When Mn3AgZn4 in Cmmm is calculated with SevenNet-l3i5 (machine-learned potential), the modulus of rigidity (Hill average) is 29.46 GPa, the VRH Young's modulus is 79.65 GPa, the Poisson's ratio (Voigt–Reuss–Hill average) is 0.352, the polycrystalline longitudinal sound velocity is 4.087 km s⁻¹, the transverse sound velocity v_t of the polycrystalline aggregate is 1.954 km s⁻¹ and the θ_D^el is 269.1 K.

When K3As in Fm-3m (+1% biaxial strain in the (110) plane) is calculated with PET-OMat-S (machine-learned potential), the volume per atom is 34.9 Å³/atom. When unstrained K3As (P63/mmc) is measured, the volume is 36.99 Å³/atom (diffraction).